Simulation summary

Calculations on Re2MoS5Se (Cm) with rVV10 (remark: without LO-TO splitting) yield a highest-frequency Γ mode without LO–TO splitting of 397 cm⁻¹.
With B3PW91, we obtain for Sr₂CdO₃ (#139) a calculated VBM–CBM gap of 3.2 eV.
Calculations on ordered Ba₀.₅Sr₀.₅ZrO₃ (#44) with hybrid DFT (HSE06) yield a volume per atom of 14 Å^3/atom.
With PET-OMAD-S (machine-learned potential), we obtain for MgZn₅S₅Se (#8) a ΔEf of -0.9 eV/atom.
Calculations on Mo₂GaC MAX phase (#194) (uniaxial strain ε = -2% along [11̄00]) with DFT (r2SCAN) yield a volume per atom of 13 Å^3/atom.
Calculations on CoPtSi₄ (#123) (3 GPa) with DFT-PBEsol yield a resistivity ρ at 300 K of 14 μΩ-cm.
Calculations on ordered Rb₀.₅K₀.₅LiSe (#99) with PBEsol+D3(BJ) yield a hole conductivity effective mass (directional harmonic mean) of 0.859 m_0, a Voigt–Reuss–Hill shear modulus of 15.37 GPa, a Hill-averaged Young's modulus of 39.28 GPa, an elastic tensor component C11 of 57.65 GPa and an elastic tensor component C12 of 10.53 GPa.
Calculations on SrLaAuGa (#216) with WC yield a density of electronic states g(E) within roughly 0.2 eV on either side of the Fermi level of 0.744 states/eV per atom and a Fermi-surface average of vF of 4.464 10⁵ m/s.
Calculations on YMoGa (#129) with r2SCAN+rVV10 yield a ΔEf of -0.4 eV/atom.
Calculations on BiTeI (#12) with RS-DDH yield a calculated Eg^dir of 1.712 eV. Experimentally, BiTeI (P-3m1) has a band gap of 0.38 eV.
Calculations on MgAu3 (I4/mmm) with r2SCAN+SOC yield a volume per atom of 17 Å^3/atom. In the lab, MgAu3 (Cmcm) shows a volume of 16.92 Å³/atom (diffraction).
With hybrid DFT (HSE06), we obtain for LiCdSeCl (#160) a calculated Eg^dir of 2.546 eV.
Calculations on MnNiPdSe₆ (#149) with MS2 (remark: not the ground state) yield a calculated VBM–CBM gap of 0.0 eV.
Calculations on Pb₂CdSn₂S₅ (#166) with DFT-PBEsol yield a ΔEf of -0.5 eV/atom.
Calculations on Au₅SiP (#123) with PET-OMat-S (machine-learned potential) yield an elastic tensor component C44 of 12.29 GPa, an isotropic Poisson ratio (VRH) of 0.451, a longitudinal acoustic velocity (polycrystalline average) of 3.084 km/s, a polycrystalline shear wave velocity of 0.920 km/s and a Debye temperature from elastic constants of 118.9 K.
Calculations on Ba₃SrZnAu (#25) with MACE-MPA-0 (machine-learned potential) yield a Voigt–Reuss–Hill shear modulus of 6.74 GPa, a Hill-averaged Young's modulus of 18.04 GPa, a largest normal-mode wavenumber at the simulation cell's Brillouin-zone center of 101.7 cm⁻¹, an isotropic Poisson ratio (VRH) of 0.339, a longitudinal acoustic velocity (polycrystalline average) of 2.393 km/s and a polycrystalline shear wave velocity of 1.181 km/s.